Task: estimate the r²SCAN result for Pd4CuGa [C2/m, no. 12].
Answer: average nearest-neighbor distance at the 12-coordinate Ga site 2.677 Å

Task: estimate the PET-MAD-S 1.6 (machine-learned potential) result for monteponite (CdO).
Answer: volume per atom 13.0 Å^3/atom
In the lab, it shows a volume of 12.94 Å³/atom (diffraction).

Task: estimate the PBEsol+D3 result for Rb2PbI4 [C2/m, no. 12].
Answer: calculated minimum direct band gap 2.509 eV

Q: What does HSE give for Cd3Hg2S4Te [Imm2, no. 44]?
A: The unit-cell parameter a is 4.279 Å, the unit-cell edge length b is 4.286 Å, the cell length c is 29.96 Å, the density is 6.008 g/cm³ and the average nearest-neighbor distance is 2.591 Å.

Task: estimate the HSE12s result for Fe3CoPtNi7 [Pmmm] (-0.5% biaxial strain in the (001) plane).
Answer: electronic density of states near the Fermi level (within about 0.4 eV) 0.236 states/eV per atom, spin polarization around the Fermi energy -27.16 % and largest local magnetic moment (spin contribution) 3.557 μB

Task: estimate the HSE result for NaScS2 [R-3m, no. 166] (+1.5% uniaxial strain along [11-20]).
Answer: calculated VBM–CBM gap 2.68 eV

Task: estimate the HSE result for HfTi5C4 [P3m1] (at 8 GPa).
Answer: electronic density of states near the Fermi level (within about 0.2 eV) 0.202 states/eV per atom

Q: What does GGA-PBEsol give for MnH2 [I4/mmm, no. 139] (at 15 GPa) (remark: not the ground state)?
A: The net magnetic moment μ is 0.00 μ_B/atom.

Task: estimate the r2SCAN+rVV10 result for W2V2STe7 [P3m1, no. 156] (-2% biaxial strain in the (0001) plane).
Answer: net magnetic moment μ 0.16 μ_B/atom

Q: What does MACE-MPA-0 (machine-learned potential) give for TiPdGe [Pnma, no. 62] (-0.5% biaxial strain in the (100) plane)?
A: The volume per atom is 15.7 Å^3/atom.
Measurements on unstrained TiPdGe (P-62m) find a volume of 15.52 Å³/atom (293 K, diffraction).

Task: estimate the GGA-PBEsol result for monoclinic WO3 [P21/c, no. 14] (+1% biaxial strain in the (010) plane).
Answer: CBM effective mass 0.37 m₀
In the lab, unstrained WO3 (P21/c) shows an electron mass of 0.9 m_e (298 K, approximate value).

Task: estimate the SCAN+rVV10 result for Ti2Se3Te [P-6m2, no. 187] (remark: doubtful: it includes the strain energy of another functional's geometry).
Answer: formation energy per atom -1.00 eV/atom

Q: What does r2SCAN0 give for Ga4AlBAs6 [P3m1] (+2% biaxial strain in the (11-20) plane)?
A: The calculated VBM–CBM gap is 1.38 eV.

Task: estimate the r²SCAN result for CsTiI3 [P63/mmc, no. 194] (-1% biaxial strain in the (10-10) plane) (remark: doubtful: the cells may be in different spin or electronic states, so their differences needn't come from the stated change).
Answer: electronic density of states near the Fermi level (within about 0.2 eV) 0.497 states/eV per atom

Task: estimate the GGA-PBEsol result for Al5PAs3Sb [C222, no. 21] (C2 order with 40% unlike pairs) (remark: doubtful).
Answer: mean high-frequency relative permittivity 9.924 and n∞ (orientational average) 3.150

Q: What does EV93 give for Al2PSb [P1, no. 1]?
A: The calculated VBM–CBM gap is 1.13 eV.

Task: estimate the r²SCAN result for NiAg [Pmma, no. 51].
Answer: net magnetic moment μ 0.28 μ_B/atom

Task: estimate the SevenNet-l3i5+D3(BJ) (machine-learned potential) result for In2SbAs [P-4m2, no. 115] (+1% uniaxial strain along [110]).
Answer: volume per atom 31.8 Å^3/atom

Task: estimate the GGA-PBEsol result for TiRhPtCu [Pmmm, no. 47].
Answer: bulk modulus 232 GPa

Task: estimate the r2SCAN-L result for CuSb2PtO6 [R3, no. 146].
Answer: electronic density of states near the Fermi level (within about 0.2 eV) 0.538 states/eV per atom

Task: estimate the HSE result for Co2Mo2Si3Ge [P4mm, no. 99].
Answer: formation energy per atom 0.04 eV/atom

Q: What does HISS give for Nb4W2Si3Ge [Amm2, no. 38]?
A: The electronic density of states near the Fermi level (within about 0.4 eV) is 0.428 states/eV per atom.

Q: What does GGA-PBEsol give for MgSnH6 [P312, no. 149]?
A: The bulk modulus is 32 GPa.

Task: estimate the GW (G0W0 from r2SCAN) result for Ag2HgSnS2Te2 [C2].
Answer: calculated minimum direct band gap 0.375 eV